DFT results

V2SSe3 [P3m1] was studied in PBE+D3(BJ), where its ρ equals 5.534 g/cm3, its mean NN distance equals 2.435 Å, its cell length a equals 3.255 Å, its unit-cell parameter c equals 12.12 Å and its mean distance between the vanadium site and the 6 closest atoms equals 2.448 Å.

Within PBEsol, Pd2PtNi5 [No. 123] is found to have a ρ of 11.98 g/cm3, a mean NN distance of 2.542 Å, a cell length a of 5.237 Å, a unit-cell parameter c of 3.545 Å and a mean distance between the palladium site and the 12 closest atoms of 2.582 Å.

LiMgP [No. 129] was studied in PBE, where its ρ equals 1.821 g/cm3, its mean NN distance equals 2.515 Å, its cell length a equals 4.196 Å, its unit-cell parameter c equals 6.445 Å and its mean distance between the magnesium site and the 4 closest atoms equals 2.585 Å.

Within PBEsol, InAgO [No. 67] is found to have a ρ of 7.397 g/cm3, a mean NN distance of 2.156 Å, a cell length a of 6.784 Å, a unit-cell parameter c of 3.649 Å and a mean distance between the silver site and the 2 closest atoms of 2.117 Å.

In2B2SbP3 [No. 42] was studied in PBEsol, where its ρ equals 5.059 g/cm3, its mean NN distance equals 2.168 Å, its cell length a equals 6.592 Å, its b equals 7.632 Å, its unit-cell parameter c equals 12.16 Å and its mean distance between the indium site and the 4 closest atoms equals 2.662 Å.

ZrOHCl [Pmm2] was studied in PBE, where its ρ equals 4.179 g/cm3, its mean NN distance equals 1.701 Å, its cell length a equals 3.094 Å, its b equals 3.309 Å, its unit-cell parameter c equals 5.577 Å and its mean distance between the zirconium site and the 6 closest atoms equals 2.447 Å.

Within PBE+D3(BJ), ScSbSe2Te [No. 160] is found to have a ρ of 5.649 g/cm3, a mean NN distance of 2.760 Å, a cell length a of 4.010 Å, a unit-cell parameter c of 28.64 Å and a mean distance between the scandium site and the 6 closest atoms of 2.816 Å.

Within PBEsol, Ga2ScAlO6 [No. 146] is found to have a ρ of 5.181 g/cm3, a mean NN distance of 1.922 Å, a cell length a of 5.021 Å, a unit-cell parameter c of 13.54 Å and a mean distance between the scandium site and the 6 closest atoms of 2.113 Å.

Experiment gives BaZrO3 (Pm-3m) a density of 6.26 g/cm³ (cubic, theoretical density) and a = 4.193 Å (polycrystal, X-ray diffraction). cubic BaZrO3 was studied in PBEsol, where its ρ equals 6.240 g/cm3, its mean NN distance equals 2.269 Å, its cell length a equals 4.191 Å and its mean distance between the barium site and the 12 closest atoms equals 2.963 Å.

Within PBE, SnPbTeSe [No. 1] is found to have a ρ of 6.805 g/cm3, a mean NN distance of 2.963 Å, a cell length a of 6.410 Å, a b of 6.413 Å, a unit-cell parameter c of 7.735 Å and an average first-shell bond length around the Pb site of 3.024 Å.

Ga3AlN3Sb [Pmm2] was studied in r²SCAN, where its ρ equals 5.248 g/cm3, its mean NN distance equals 2.023 Å, its cell length a equals 3.122 Å, its b equals 3.179 Å, its unit-cell parameter c equals 12.75 Å and its mean distance between the nitrogen site and the 4 closest atoms equals 1.939 Å.

BaCaSn2O6 [No. 123] was studied in PBEsol, where its ρ equals 6.274 g/cm3, its mean NN distance equals 2.192 Å, its cell length a equals 4.075 Å, its unit-cell parameter c equals 8.141 Å and its mean distance between the calcium site and the 12 closest atoms equals 2.838 Å.